First-principles data

Cu6NiPt (P4/mmm) by PET-OMat-S (machine-learned potential) => second-order elastic constant C44 89.27 GPa, Poisson's ratio (Hill) 0.345, vL (polycrystal) 4.684 km/s, vt (polycrystal) 2.280 km/s, θD from the mean sound velocity 331.4 K
AgAu3Cr2Pt2 (Fmmm) by r2SCAN => incompressibility 161 GPa
InAlSb2 (R3m), -2% biaxial strain in the (0001) plane by r2SCAN => lowest zone-centre optic mode frequency (negative when imaginary) 41.32 cm-1
HfWSi2C4 (P3m1), P3m1 order with 10% unlike pairs by MS-PBEl => DOS within ~0.4 eV of EF 0.253 states/eV per atom, E − E(P3m1 order, 20% unlike pairs) -20.93 meV per atom
InBi (P4/mmm), at 4 GPa by PBEsol => average volume per atom 26.7 A^3/atom [experimental value: InBi (P4/nmm) at ambient pressure: volume = 29.88 Å³/atom (diffraction)]
Cr5Fe3 (Cmmm) by PBEsol => DOS within ~0.2 eV of EF 1.048 states/eV per atom, spin polarization around the Fermi energy 33.70 %, arithmetic mean of the Voigt and Reuss shear moduli 116.8 GPa, polycrystalline Young's modulus (Hill) 304.0 GPa, highest spin magnetic moment among all atomic sites 1.939 μ_B, Poisson's ratio (Hill) 0.301
AsCZr6 (R-3) by MS-B86bl => computed Eg 0.00 eV
CuAlTe2 (Pm) by r2SCAN+D3(BJ) => incompressibility 25 GPa
TiCo2Ga (Fm-3m) by r2SCAN => average volume per atom 12.2 A^3/atom [experimental value: volume = 12.50 Å³/atom (diffraction)]
MgCd (P4/mmm) by LDA => average volume per atom 19.7 A^3/atom [experimental value: MgCd (Pmma): volume = 21.31 Å³/atom (diffraction)]
ordered RhAl1.5In1.5 (Pmc21), at 4 GPa by v2-sregTM => DOS within ~0.4 eV of EF 0.351 states/eV per atom
CuHf2PdTi2 (Cmmm), -1.2% biaxial strain in the (001) plane by PBEsol => DOS within ~0.2 eV of EF 0.624 states/eV per atom, total energy per atom referenced to zero strain 2.968 meV per atom, average in-plane normal stress (+ tensile, − compressive) -2.220 GPa